Calculated properties

compound; space group; system; observed; theory; remark; result
NaNO2; Imm2; -1.2% biaxial strain in the (100) plane; unstrained NaNO2 (Imm2): optical gap = 3.22 eV (77 K, optical absorption onset); DFT-PBEsol; -; calculated band gap 2.40 eV
ReSSe; P63mc; -; -; PBE+D3(BJ); -; bulk modulus 55 GPa
orthorhombic Ba3Hf2O8Sr; #38; -; -; rSCAN; -; calculated smallest direct gap 4.110 eV
monoclinic Mo2S6W; #8; +3% biaxial strain in the (001) plane; -; vdW-DF2; doubtful; electron effective mass 0.59 m_e
trigonal Re4Se5Te3; #156; -; -; PBE+D3(BJ); -; formation energy 0.03 eV/atom
Ca2ZnO3; Immm; +3.6% biaxial strain in the (001) plane; -; PET-OMat-S (machine-learned potential); -; "energy relative to the unstrained cell 23.45 meV/atom; mean in-plane stress, positive in tension 7.819 GPa"
monoclinic O5PbSe2; #14; -; -; MACE-MPA-0 (machine-learned potential); -; formation energy -1.11 eV/atom
tetragonal Na2PbS4Sr; #121; -; -; PET-MAD-S 1.6 (machine-learned potential); -; volume 26.1 Å³/atom
D022 TiAl3; I4/mmm; -; -; DFT-PBEsol; -; volume 15.6 Å³/atom
cubic Ag3CdNiSe4; #215; spins alternating (001) planes; -; DFT-PBE; -; "density 5.915 g/cm³; mean distance to the nearest neighbour 2.566 Å"
SrMg; Pm-3m; -; -; DFT-PBE; -; bulk modulus 20 GPa
trigonal AlAsInP; #156; -; -; HSEsol; -; calculated smallest direct gap 1.346 eV
rock salt InN; #225; -; -; DFT-PBEsol; -; "density of states within about 0.2 eV of the Fermi level 0.024 states/eV per atom; energy relative to the wurtzite structure 166.8 meV/atom"
rhombohedral MgS5Zn4; #160; +1.5% biaxial strain in the (0001) plane; -; DFT-r2SCAN; -; volume 20.6 Å³/atom
gamma-Ni; -; -; density = 8.908 g/cm³ (ccp, 293 K), a = 3.52 Å; DFT-PBEsol; -; "density 9.366 g/cm³; mean distance to the nearest neighbour 2.451 Å; lattice constant a 3.466 Å; mean distance from the Ni site to its 12 nearest neighbours 2.451 Å"
Ga3Al2AsSb4; Imm2; +2.25% shear strain between [100] and [001]; -; PET-OMat-S (machine-learned potential); -; "energy relative to the unstrained cell 1.722 meV/atom; shear stress 0.852 GPa"
rhombohedral MoTi; #166; -; -; DFT-PBEsol; -; volume 15.7 Å³/atom
orthorhombic BiISe; #62; +1.6% uniaxial strain along [010]; unstrained BiISe (Pnma): volume = 32.34 Å³/atom (293 K, diffraction); PET-OMAD-S+D3(BJ) (machine-learned potential); -; volume 29.2 Å³/atom
tetragonal Al2AsSb; #115; -; -; DFT-PBE; doubtful; static dielectric constant 12.9
orthorhombic Al10Ba10BiIn; #25; +2.4% biaxial strain in the (001) plane, other dimensions held; -; DFT-PBEsol; -; calculated band gap 0.00 eV
hexagonal As2Cu4Hf3; #189; -; -; DFT (LDA); -; formation energy -0.53 eV/atom
rhombohedral STeW; #160; -; -; PBE+D3(BJ); -; "lattice constant a 3.327 Å; lattice constant c 19.31 Å; density 9.246 g/cm³; mean distance to the nearest neighbour 2.523 Å; shortest distance from S to its first shell of neighbours 2.426 Å; longest distance from S to its first shell of neighbours 2.426 Å"
tetragonal OSn; -; -; -; r2SCAN+rVV10; doubtful: it includes the strain energy of another functional's geometry; energy relative to the Cmc21 structure -148.0 meV/atom
InGa4P3As2; R3m; -; -; DFT-PBE; -; electron effective mass 0.10 m_e
tetragonal Al6HgZn; #123; +2.4% biaxial strain in the (110) plane; -; PET-OMat-S (machine-learned potential); -; volume 17.7 Å³/atom
cubic Ag2CdMg; #225; -; -; PET-OMat-S (machine-learned potential); -; lowest optical phonon at the zone centre (negative if imaginary) 85.01 cm⁻¹
hexagonal MnSe; #194; +1.5% biaxial strain in the (10-10) plane, other dimensions held; -; MACE-MPA-0 (machine-learned potential); -; "energy relative to the unstrained cell 3.648 meV/atom; mean in-plane stress, positive in tension 1.901 GPa"
WTaSe4; P-3m1; -; -; rVV10; -; bulk modulus 50 GPa
TaMoS4; P-6m2; -; -; SCAN; -; density of states within about 0.2 eV of the Fermi level 0.375 states/eV per atom
Al2GaInSe6; -; sheet, +1.2% biaxial strain in its plane; -; PBE+D3(BJ); -; hole mass (harmonic mean over directions) 0.539 m_e
cubic Ga3Pb; #221; -; -; DFT-PBE; doubtful; "density of states within about 0.2 eV of the Fermi level 0.347 states/eV per atom; mean Fermi velocity 12.88 10⁵ m/s"
monoclinic Co2Ni; #8; +1% uniaxial strain along [001]; -; DFT-PBEsol; -; "density of states within about 0.2 eV of the Fermi level 0.944 states/eV per atom; spin polarisation near the Fermi level -68.45 %; largest spin moment on one atom 1.626 μB; energy relative to the unstrained cell 0.824 meV/atom; uniaxial stress, positive in tension 2.699 GPa"